Computed values

| compound | symmetry | theory | remark | formation energy per atom [eV per atom] | measured |
|---|---|---|---|---|---|
| Mn5BeTe6 | #8 | MACE-MPA-0 (machine-learned potential) | not the ground state | -0.15 | - |
| Ba2Ir3O8 | #12 | MACE-MPA-0 (machine-learned potential) | - | -1.56 | - |
| YScRhPt | #99 | r2SCAN meta-GGA | - | -1.13 | - |
| ZrSnMoSe6 | #163 | HSE06 hybrid DFT | doubtful: it includes the strain energy of another functional's geometry | -0.65 | - |
| cubic K2SiF6 | - | DFT (PBEsol) | - | -3.19 | formation enthalpy -2956 kJ/mol (298.15 K, National Bureau of Standards evaluated thermochemical data) |
| Zn6S5Se | #21 | HSE06 hybrid DFT | - | -0.95 | - |
| Fe4Pt5 | #139 | r2SCAN meta-GGA | - | -0.25 | - |
| ZrNi6Si4 | #187 | DFT-LDA | doubtful: it includes the strain energy of another functional's geometry | -0.75 | - |
| Sc3PdGa5 | #189 | r2SCAN meta-GGA | - | -0.81 | - |
| WMo3P6SbAs | #8 | DFT (PBEsol) | - | -0.44 | - |
| Hf2Ta5C7 | #166 | DFT (PBEsol) | - | -0.80 | - |
| HfTiMo2N4 | C2/m | DFT (PBEsol) | - | -1.07 | - |
| CoTeMoO6 | #18 | rVV10 | not the ground state | -1.52 | - |
| Y3PSe2 | P-3m1 | rMS-RPBEl | doubtful: it includes the strain energy of another functional's geometry | -1.80 | - |
| Sr2Au3Zn4Sn | #115 | TM | doubtful: it includes the strain energy of another functional's geometry | -0.39 | - |
| Cs3RbGe2Cl6Br2 | Amm2 | r2SCAN meta-GGA | - | -1.67 | - |